[LDA] rhombohedral GeBi2S2Te2 (space group R3m, #160), pressure: 1 GPa: atomic volume = 25.8 Å^3/atom
[PBE+D3(BJ)] trigonal Se (space group P3221), -0.75% uniaxial strain along [11-20]: lowest q = 0 optical phonon frequency ν_opt (minus sign if imaginary) = 126.1 cm⁻¹
[PBE] A15 Nb3Si (space group Pm-3n): crystal density = 7.638 g/cm3, ⟨dNN⟩ = 2.630 Å, lattice constant a = 5.110 Å, Si-site bond length averaged over the 12 nearest neighbours = 2.856 Å; vs experimental value: a = 5.091 Å (X-ray diffraction); Nb3Si (Ti3P type, P42/n): density = 7.52 g/cm³ (from lattice parameters)
[PBE+D3] cubic ordered NaI0.75Cl0.25 (space group Pm-3m, #221): directional harmonic mean hole mass ⟨1/mh*⟩⁻¹ = 0.894 m_0
[PBE+D3(BJ)] rhombohedral Hf3Te4 (space group R-3m, #166), (0001)-plane biaxial strain: +1.5%: near-Fermi-level density of states (DOS, window half-width ≈ 0.2 eV) = 0.769 states/eV per atom, ⟨σ∥⟩ (tension positive) = 1.434 GPa
[SevenNet-0 (machine-learned potential)] hexagonal HfTaNb2C4 (space group P-6m2, #187): atomic volume = 13.7 Å^3/atom
[PBEsol] monoclinic ordered PtGe0.5Si0.5 (space group P21/m, #11): atomic volume = 15.6 Å^3/atom
[PBEsol] monoclinic HfTiGe2Si2 (space group C2, #5): calculated bandgap = 0.00 eV
[PBE+U] rhombohedral BaNi2V2O8 (space group R-3, #148): lattice constant a = 5.084 Å, cell length c = 22.98 Å; vs experimental value: a = 5.028, c = 22.345 Å
[r²SCAN] tetragonal Mn2PtPd5 (space group P4/mmm, #123): magnetic moment = 1.23 μB per atom
[PBE] B2 CoTi: near-Fermi-level density of states (DOS, window half-width ≈ 0.2 eV) = 0.858 states/eV per atom, avg. Fermi velocity vF = 3.482 10⁵ m/s, spin polarization P close to the Fermi level = 47.14 %, maximum site-projected spin moment = 0.964 μB
[PET-MAD-S 1.6 (machine-learned potential)] tetragonal ordered Sn0.1Si0.9 (space group I-4m2, #119): bulk modulus K = 81 GPa
[HSE06@PBE] rhombohedral Bi2Se3: calculated bandgap = 0.52 eV; vs experimental value: band gap = 0.28 eV (tetradymite type)
[SCAN] tetragonal BaCaZr2O6 (space group P4/mmm, #123): calculated bandgap = 3.79 eV
[GLLB-SC] 2H-CuInO2 (space group P63/mmc): calculated minimum direct band gap = 2.019 eV
[LDA] cubic PbRuO3 (space group Pm-3m, #221): atomic volume = 11.8 Å^3/atom